Computed values

| Crystal | Space group | System | experimental value | Functional | Remark | Result |
|---|---|---|---|---|---|---|
| ZrOs | Pm-3m | - | volume = 17.37 Å³/atom (diffraction) | SevenNet-0 (machine-learned potential) | - | atomic volume 18 Å3/atom |
| kalsilite (KAlSiO4) | P63 | - | formation enthalpy = -2114.5 kJ/mol (kalsilite, 298 K) | LDA | doubtful: it includes the strain energy of another functional's geometry | ΔHf -3.0 eV atom⁻¹ |
| Cu2HN | R3m | - | - | PBE | - | lowest q = 0 optical phonon frequency ν_opt (minus sign if imaginary) -517.8 cm-1 |
| Fe15Co | Pm-3m | [001] axis strained uniaxially by +2% | - | PBEsol | - | atomic volume 11 Å3/atom |
| ordered Hf0.8Ti0.2N | C2/m | - | - | PET-OMAD-S (machine-learned potential) | - | atomic volume 11 Å3/atom |
| ordered Hg0.5Zn0.5Te | P3m1 | - | - | TPSS | - | atomic volume 33 Å3/atom |
| BaZr3O6 | R32 | pressure: 5 GPa | - | LDA | - | atomic volume 13 Å3/atom |
| Mg2Cd3Sn3O8 | P4mm | - | - | optB88-vdW | doubtful: it includes the strain energy of another functional's geometry | ΔHf -1.5 eV atom⁻¹ |
| AuCuNiSn | Pmm2 | - | - | PET-OMat-S (machine-learned potential) | - | Voigt–Reuss–Hill shear modulus 27.00 GPa; Hill Young's modulus EH 75.22 GPa; Poisson's ratio (Voigt–Reuss–Hill average) 0.393; vL (polycrystal) 3.631 km/s; transverse elastic wave velocity in the polycrystal 1.525 km/s; elastic-constant Debye temperature TD 205.2 K |
| RbH | Fm-3m | lattice parameters set to KH values | - | PBEsol | - | mean nearest-neighbour (NN) spacing 2.788 Å; average of the 6 shortest interatomic distances from the Rb site 2.788 Å |
| InNbP2I2 | P2/m | - | - | PBE+D3(BJ) | - | distance from niobium to the closest atom in its first coordination shell 2.446 Å; d_max from Nb to its first coordination shell 2.446 Å |
| CdNiS2 | R3m | - | - | PBE | - | magnetic moment per atom 0.3 μB/atom |